Calculated properties

1. Pt₃W (Pm-3n, #223): HSE06 hybrid DFT theoretical bandgap 0.00 eV
2. RbAs₄N₃O₆ (P6/mmm, #191), cell parameters taken from KAs₄N₃O₆: vdW-DF-C09 theoretical bandgap 2.71 eV
3. PbAl₈ (I4/mmm, #139): HSE06 hybrid DFT theoretical bandgap 0.00 eV
4. SiI₃At (Pmn2₁, #31): rev-vdW-DF2 theoretical bandgap 1.78 eV
5. AuCu₂Ba₄ (P-1, #2), C2/m-ordered: HSE06 hybrid DFT theoretical bandgap 0.00 eV
6. ZnAu₂MgBa (F222, #22), F222-ordered: BEEF-vdW theoretical bandgap 0.00 eV
7. Al₂CuPSe₂ (I-4m2, #119): HSE12 theoretical bandgap 2.42 eV
8. ordered Al₂SiSe₀.₅S₀.₅ (Aem2, #39): PBE0 theoretical bandgap 1.53 eV
9. ordered Ba₀.₅Ca₀.₅Mg₂As₂ (Cmmm, #65): LAK theoretical bandgap 0.98 eV
10. InPd₂La₂ (P4/mbm, #127): AM05 theoretical bandgap 0.00 eV
11. Hf4Rh4Sb3As (P-43m): HSE06 hybrid DFT theoretical bandgap 1.49 eV
12. Ga3Se2S (P3m1), -0.75% biaxial strain in the (0001) plane: DFT-LDA theoretical bandgap 1.01 eV
13. ordered Cs₀.₄Na₀.₆Br (C2/m, #12): HSE06 hybrid DFT theoretical bandgap 5.04 eV
14. Ba2HfTaO6 (P4/mmm), +2% biaxial strain in the (110) plane: HSE06 hybrid DFT theoretical bandgap 0.00 eV
15. In₂Sr₆O (Fm-3m, #225): vdW-DF theoretical bandgap 0.00 eV
16. ZnCaSrS₃ (Cmcm, #63): HSE06 hybrid DFT theoretical bandgap 3.47 eV
17. Hg₂CdS₂Se (R3m, #160), biaxially strained by -2.25% in the (0001) plane: HSE12s theoretical bandgap 0.72 eV
18. Mg2Ge2NSb3 (C2): HSEsol theoretical bandgap 0.34 eV
19. BaGeAs₂O₈ (C2/m, #12), biaxially strained by +1.6% in the (001) plane: v2-sregTM theoretical bandgap 3.17 eV
20. Ruddlesden-Popper distrontium titanate: HSE03 theoretical bandgap 3.18 eV [measured: band gap = 3.52 eV (powder, 295 K, diffuse reflectance)]
21. MnRh2S4 (Fd-3m): DFT (PBEsol) theoretical bandgap 0.50 eV
22. BaCdO2 (P4/nmm): HSE06 hybrid DFT theoretical bandgap 2.28 eV
23. Au₂Ru₃Sc₆ (Immm, #71): HSE06 hybrid DFT theoretical bandgap 0.00 eV
24. Ti₂GaCuO₆ (R3, #146): PBEsol+U theoretical bandgap 1.74 eV